Be3CdZn3S7 in R3m by r²SCAN -> calculated minimum direct band gap 2.374 eV
Te in P21 by r2SCAN+D3(BJ) -> calculated minimum direct band gap 0.523 eV [lab value: Te (P3221): band gap 0.33 eV]